DFT results

Measurements on CdS (phase not stated) find an ionisation energy of 6.7 eV (single crystal, (110) face, 1x1 surface). At the DFT-LDA level, a zinc-blende cadmium monosulfide(110) slab (8.3 Å slab) shows an ionization potential (IP) of 6.19 eV. At the r²SCAN level, the (11-20) surface of PdAuCuSn2 (P3m1) (8.9 Å film) shows a calculated bandgap energy of 0.00 eV. When Mg0.5Zn0.5O (alloy) is measured, the band gap is 4.5 eV (film, metastable solid solution). At the PBEsol+D3 level, ZnMgO₂ (Cm, monoclinic) shows a calculated largest energy gap near the Fermi level of 1.845 eV and a calculated ε(lowest unoccupied) − ε(highest occupied) of 1.845 eV. According to GGA-PBEsol, a neutral Al-on-Ga antisite in InGaAl2O6 (R3) (40-atom cell) has an avg. 1NN radial relaxation around the defect (+ outward, − inward) of -0.055 Å and a maximum host-atom displacement of 0.066 Å. At the HSE level, a two-dimensional structure of MoSTe (with +1% equibiaxial strain applied in the sheet plane) shows a calculated largest energy gap near the Fermi level of 1.330 eV and a calculated ε(lowest unoccupied) − ε(highest occupied) of 1.330 eV. In experiments on GeBiSbTe4 (trigonal, R-3m), the band gap is 0.2 eV. At the GGA-PBEsol level, GeBiSbTe₄ (C2/m, monoclinic) shows a calculated bandgap energy of 0.30 eV. According to PBE+D3(BJ), silver fluorosulfonate (AgSO₃F) (C2/m, monoclinic) has an a of 9.367 Å, a b lattice parameter of 8.006 Å, a c lattice constant of 4.748 Å, a D_calc of 3.902 g cm⁻³, a mean distance to the closest neighbouring atom of 1.625 Å and a cell angle beta (conventional cell) of 98.42 deg. According to AM05, a TiTaB₂(10-10) slab (R-3m, rhombohedral) (4.7 Å slab) has a calculated bandgap energy of 0.00 eV. At the GGA-PBE level, oxygen incorporated on the nitrogen sublattice (O_N) (site 2 of 6) in Ti₃Zr₂HfN₆ (P3m1, trigonal) (x_O = 16.7%) shows an a of 3.128 Å, a c lattice constant of 15.39 Å, an average distance from the dopant site to its 6 nearest neighbors of 2.299 Å and a relative change in mean atomic volume of 0.479 %. Measurements on SiO2 (C2221) find a volume of 15.08 Å³/atom (diffraction). At the Vashishta (force field) level, orthorhombic tridymite (silicon(IV) oxide) (C222₁, orthorhombic) shows a V/N of 14.4 Å³ per atom. According to r²SCAN, an Al₂GaN₂As(100) slab (I-4m2, tetragonal) (8.4 Å slab) (remark: doubtful: it includes the strain energy of another functional's geometry) has a surface energy of 0.94 J m-2. At the r²SCAN level, the (100) surface of SrRu2As2 (I4/mmm) (8.3 Å film) shows a surface energy of 1.50 J m-2. At the HSE level, the (11-20) surface of KCaCO3F (P-6m2) (12.7 Å film) shows a calculated bandgap energy of 5.62 eV. At the SCAN level, antimony incorporated on the sulfur sublattice (Sb_S) in a sheet of ZrSSe (site fraction 1/12) (remark: doubtful: it includes the strain energy of another functional's geometry) shows an energy of substitution of 3.51 eV. According to PBE+D3(BJ), a two-dimensional structure of tellurite (tellurium(IV) oxide) (2 ML) has an electron affinity (EA) of 3.55 eV. At the GGA-PBEsol level, PtIr2PdGe2Si2 (Pm) shows a DOS within ~0.4 eV of EF of 0.182 states/eV per atom and a mixing energy relative to PtPd₃Ge₂Si₂ and PtIr₃Ge₂Si₂ in the Pm structure of -26.11 meV per atom.